Calculated properties

tin monosulfide (Pnma, no. 62), uniaxial [001] strain of -1%
functional: HSE06@PBE
theoretical min. direct gap: 1.238 eV
experiment: unstrained SnS (alpha-SnS, orthorhombic Pnma): smallest direct gap = 1.3 eV (single crystal, 300 K, spectroscopic ellipsometry)